Calculated properties

formula	symmetry	system	method	remark	result	experimental value
Tl2CdTe2	Ibam	-	r2SCAN	with spin-orbit coupling	decomposition energy ΔEd (compound minus competing phases) 52 meV atom⁻¹	-
TiGe2O6	P4_2/mnm	-	r2SCAN	-	EST (electron) 0.05 eV; depth of the electron polaron state below the conduction band minimum 0.63 eV; E_CBM − E_level for an electron self-trapped on titanium 0.63 eV	-
CaZrBi	I4/mmm	-	r2SCAN+rVV10	-	average volume per atom 28 Å³/atom	-
TbAuGa2	Cmcm	compare: mixture	BEEF-vdW against the same mixture	-	BEEF-vdW decomposition energy ΔEd (compound minus competing-phase mixture) -19 meV atom⁻¹	-
Zn3BeTe4	P-43m	-	r2SCAN	-	weighted surface energy γ̄ (Wulff shape) 0.33 J/m2; surface area fraction of the dominant form on the equilibrium crystal shape 100 %; flatness of the Wulff polyhedron 1; elongation of the equilibrium morphology 1; sphericity of the Wulff shape 0.905; formation energy E_f of 5 nm NPs -0.455 eV per atom	-
Mn2FeAl	Imm2	-	r2SCAN	-	net magnetization 0.0 Bohr magnetons per atom	-
LaCrSb3	Pbcm	-	r2SCAN+rVV10	-	enthalpy of formation -0.7 eV per atom	-
Hg5I2	C2/m	-	r2SCAN	-	enthalpy of formation -0.2 eV per atom	-
Zr2AuSb3	P-4m2	-	r2SCAN+rVV10	-	bulk modulus K 90 GPa	-
PrNi5B2	Immm	(103) surface	RPBE	on (103), next to Ni and Pr	E_ads(dissociated CH4, adjacent fragments, RPBE) 0.37 eV	-
Sb(N3)3	R-3	-	r2SCAN+rVV10	-	enthalpy of formation 0.6 eV per atom	-
CoIr2	Immm	dilute Li solute	r2SCAN	-	solution enthalpy ΔH_sol of lithium -0.15 eV; E_sol(Li) at the solubility limit 0.64 eV; change in crystal volume on incorporating a single lithium impurity -0.3 Å^3	-
ZnIn2GeN4	I-42m	-	HSE06 with spin-orbit coupling where it matters, over all directions	-	conduction-band effective mass 0.14 mₑ	-
La3Co4Si4	Immm	-	r2SCAN	-	enthalpy of formation -0.5 eV per atom	-
AuGeI5	C2/c	-	G0W0 from r2SCAN (with r2SCAN's spin-orbit coupling added)	-	computed lowest direct energy gap at the G0W0 level including spin–orbit interaction 2.66 eV; computed G0W0+SOC direct–fundamental gap difference 0.09 eV	-
Ti3B3N	Cmcm	compare: mixture	PBEsol against the same mixture relaxed again	-	PBEsol energy relative to the mixture of competing phases 25 meV atom⁻¹	-
HgCd2Te2S	Cmc2_1	-	r2SCAN+rVV10	-	average volume per atom 31 Å³/atom	-
ZrAu2Cd	Fm-3m	-	r2SCAN	-	mass per unit volume 13.04 g/cm3; decomposition energy ΔEd (compound minus competing phases) -24 meV atom⁻¹; cohesive energy (E_coh) 3.89 eV per atom; DOS at the Fermi level 0.39 per eV per atom	-
Ni2ZrGe(10-13) surface	P6_3/mmc	-	r2SCAN	-	surface energy per unit area 2.0 J/m2	-
CdBeS2	Pna2_1	-	HSE06	-	enthalpy of formation -0.9 eV per atom	-
La3Pt8Ga3	Immm	-	r2SCAN+rVV10	-	average volume per atom 19 Å³/atom	-
Ba2Nb2O7	Cmc2_1	-	HSE06	-	computed VBM–CBM gap 4.4 eV	-
MgScAlO4	P2_1/m	-	r2SCAN+rVV10	-	bulk modulus K 168 GPa	MgScAlO4 (rhombohedral YbFe2O4-type layered, R-3m): bulk modulus = 143 GPa (300 K, high-pressure synchrotron powder XRD)
Sb2OF8	C2/c	-	r2SCAN+rVV10	-	bulk modulus K 25 GPa	-